Q: What does PET-OMat-S (machine-learned potential) give for Ga$_{2}$AlN$_{3}$ in R3?
A: The E$_{f}$ is -0.83 eV per atom.

Q: What does DFT-PBE give for zirconium ditelluride (ZrTe$_{2}$) in Pa$\bar{3}$ (remark: doubtful: it includes the strain energy of another functional's geometry)?
A: The E$_{f}$ is -0.59 eV per atom.
In experiments on ZrTe2 (P-3m1), the formation enthalpy is -294.1 kJ/mol (powder, 298.15 K, fluorine combustion calorimetry).